First-principles data

Calculations on SnMgCs$_{2}$ in Cmcm, #63 with HSE06 hybrid DFT yield a V/N of 48.4 Å3/atom.
Calculations on Tl$_{2}$VO$_{6}$As in Pmc2$_{1}$, #26 with r2SCAN meta-GGA yield a V/N of 16.7 Å3/atom.
With r2SCAN meta-GGA, we obtain for Li$_{2}$ZnSiO$_{4}$ (lithium zinc orthosilicate) in I$\bar{4}$2m, #121 a magnetization M of 0.00 μ_B/atom.
Calculations on MnCoO$_{2}$ in Pmn2$_{1}$, #31 with r2SCAN+U yield a largest local moment of 3.97 Bohr magnetons, a μ_0M_s of 0.00 T and a magnetic energy difference ΔE = E$_{other}$ − E$_{FM}$ (lowest-energy other order) of -99 meV per magnetic atom.
Calculations on CuLi$_{3}$SiSe$_{4}$ in P$\bar{4}$3m, #215 with HSE06 hybrid DFT yield a magnetization M of 0.00 μ_B/atom.
Calculations on O3-TiNaO$_{2}$ in R$\bar{3}$m, #166 with HSE06 hybrid DFT yield a theoretical E$_{g}$^dir of 1.94 eV.
With HSE06 hybrid DFT, we obtain for PdSeIBr in P$\bar{1}$, #2 a theoretical bandgap of 1.31 eV.
Measurements on Fe5SiB2 (I4/mcm) find a saturation moment per atom of 1.169 μB (tetragonal Cr5B3-type, powder, 10 K, M(H) magnetisation). Calculations on Fe$_{5}$SiB$_{2}$ in I4/mcm, #140 with r2SCAN meta-GGA yield a largest local moment of 2.57 Bohr magnetons, a μ_0M_s of 1.66 T, an abs(P(E$_{F}$)) of 38 % and a magnetic energy difference ΔE = E$_{other}$ − E$_{FM}$ (lowest-energy other order) of 32 meV per magnetic atom.
With r2SCAN meta-GGA, we obtain for ThHoAsSe in R3m, #160 a V/N of 25.3 Å3/atom.
With DFT (PBE), we obtain for LaCaCsTe$_{3}$ in Cmcm, #63 a crystal density of 4.25 g/cm³, a ΔE vs. competing phases of 134 meV per atom and a cohesive energy per atom of 3.77 eV/atom.
Calculations on chalcopyrite copper gallium ditelluride with r2SCAN+rVV10 yield a magnetization M of 0.00 μ_B/atom.
With r2SCAN+rVV10, we obtain for Tl$_{3}$SbTeSe$_{2}$ in Cm, #8 a crystal density of 7.63 g/cm³, a ΔE vs. competing phases of 32 meV per atom and a cohesive energy per atom of 2.88 eV/atom.